First-principles data

Compound, Space group, Method, Bulk modulus [GPa], lab value
VAlLa₃Se₇, P6₃, r2SCAN+rVV10, 53, -
RhDyGe, Pnma, r2SCAN meta-GGA, 130, -
Ga₃Co₂Mn, P4/mmm, r2SCAN meta-GGA, 129, -
PbAgAsS₃, P2₁/c, r2SCAN meta-GGA, 33, -
La3Cu4, Cmcm, r2SCAN meta-GGA, 62, -
RhHf₃Si₃, Cmcm, r2SCAN meta-GGA, 178, -
ZrHf₃Sc₄N₈, R3̄m, r2SCAN meta-GGA, 242, -
Ca4Au3Bi, I4/mmm, r2SCAN meta-GGA, 50, -
C-type diterbium trioxide, -, r2SCAN meta-GGA, 153, "bulk modulus = 148 GPa (C-type cubic bixbyite, powder, 300 K, high-pressure XRD)"
NaNiF3, Pnma, r2SCAN+U, 83, -
InBa₃P₃, Pnma, r2SCAN+rVV10, 37, -
Au₂HfMg, Fm3̄m, r2SCAN meta-GGA, 135, -
CaAu6Zn4, P-6m2, r2SCAN meta-GGA, 107, -
Fe₂Cs₄O₅, C2/c, r2SCAN+U, 35, -
SrLaGe2, Pmc21, r2SCAN meta-GGA, 53, -
Sc4Rh12P, Im-3m, r2SCAN meta-GGA, 204, -